r2SCAN+D3(BJ) run on 3R-TaSe₂ finished: average volume per atom = 22.1 Å^3/atom [experimental value: TaSe2 (P63/mmc): volume 21.75 Å³/atom (diffraction)]
r2SCAN meta-GGA run on Zr₂AgZn in P4/mmm finished: average DOS within approximately ±0.2 eV of the Fermi level = 0.913 states/eV per atom, avg. Fermi velocity vF = 3.547 10⁵ m/s
RPA@r2SCAN run on TaVSi₂SbP in P4mm finished: mixing energy relative to TaVSi₂Sb₂ and TaVSi₂P₂ in the P4mm structure = 95.62 meV atom⁻¹
MACE-MPA-0 (machine-learned potential) run on ZrLiAg in P4/nmm finished: K0 = 48 GPa
HSE06 hybrid DFT run on zinc-blende BP, applied [110]–[001] shear of +4.5% finished: average nearest-neighbor distance = 1.932 Å, shortest B–neighbor distance in the first coordination shell = 1.932 Å, distance from B to its farthest first-shell neighbor = 1.987 Å
DFT (PBEsol) run on Mo₄Ni₃ in P6/mmm finished: average volume per atom = 13.1 Å^3/atom
r2SCAN meta-GGA run on Ga₂AlP₂As in I4̄m2 (remark: doubtful: two programs disagree under PBEsol) finished: CBM effective mass = 0.36 m_e
DFT (PBEsol) run on Cd2SnSe2S2 in Fmm2 finished: average volume per atom = 27.2 Å^3/atom
r2SCAN meta-GGA run on Lu₃Cu₂AgO₆ in C2/m finished: E_form = -2.53 eV/atom
HSE06 hybrid DFT run on K₃TlBr₄ in Pm3̄m (remark: doubtful: it includes the strain energy of another functional's geometry) finished: mixing energy relative to KBr and TlBr in the Fm3̄m structure = -3.435 meV atom⁻¹
rVV10 run on Hf₃PtSe₈ in P3̄m1, under biaxial strain of -1.6% in the (0001) plane (remark: without LO-TO splitting) finished: top zone-centre optical mode = 225 cm-1
PET-OMat-S+D3(BJ) (machine-learned potential) run on CsSiSe₃ in P1̄ finished: average volume per atom = 31.7 Å^3/atom
DFT (PBEsol) run on ordered Al₀.₂₅Ga₀.₇₅Sb₀.₇₅P₀.₂₅ in R3m finished: polycrystalline shear modulus in the Voigt-Reuss-Hill approximation = 33.39 GPa, Young's modulus E in the Hill approximation = 84.04 GPa, max. Γ phonon freq. (computed cell) = 373.5 cm-1, mixing energy relative to Ga₄Sb₃P and Al₄Sb₃P in the P4̄3m structure = 2.804 meV atom⁻¹, Poisson's ratio (Hill) = 0.258, empirically predicted hardness HV = 5.043 GPa
rVV10 run on β-KrF₂, at a pressure of 1 GPa finished: lowest Γ-point phonon frequency excluding acoustic modes (imaginary reported as negative) = 42.92 cm-1
DFT (PBEsol) run on Cu₂CdSiSeTe₃ in Cm, -3% [100] uniaxial strain, lateral dimensions fixed finished: strain energy = 7.233 meV atom⁻¹, tension-positive uniaxial stress = -3.034 GPa
HISS run on Ge5Si3C6 in Cm finished: average volume per atom = 12.5 Å^3/atom
HISS+SOC run on In₃SbS₂ in Fmmm finished: average volume per atom = 24.2 Å^3/atom
mBJ run on CsCuTe in P21/m finished: calculated Eg = 2.19 eV
r2SCAN+D4 run on AlGa₂PAs₂ in I4̄m2 finished: calculated minimum direct energy gap = 1.826 eV
HSE12s run on 1T-SnSe₂ in P3̄m1, under biaxial strain of +1.5% in the (0001) plane finished: calculated minimum direct energy gap = 1.551 eV [experimental value: unstrained SnSe2 (P-3m1): smallest direct gap 1.62 eV (optical measurement)]
HSE06 hybrid DFT run on ScYSe₃ in P2₁/m, same cell size and shape as ScBiSe₃ finished: calculated minimum direct energy gap = 2.118 eV
DFT-LDA run on Au₃Cu in I4/mmm, (100) in-plane biaxial strain of +2.4%, no out-of-plane cell relaxation finished: average DOS within approximately ±0.2 eV of the Fermi level = 0.293 states/eV per atom, avg. Fermi velocity vF = 10.92 10⁵ m/s
Hartree-Fock run on ordered Sr₂.₅Ca₁.₅RuN₄ in P1 finished: average volume per atom = 18.0 Å^3/atom
PET-OMat-S (machine-learned potential) run on InGaP2 in R3m finished: lowest Γ-point phonon frequency excluding acoustic modes (imaginary reported as negative) = 46.61 cm-1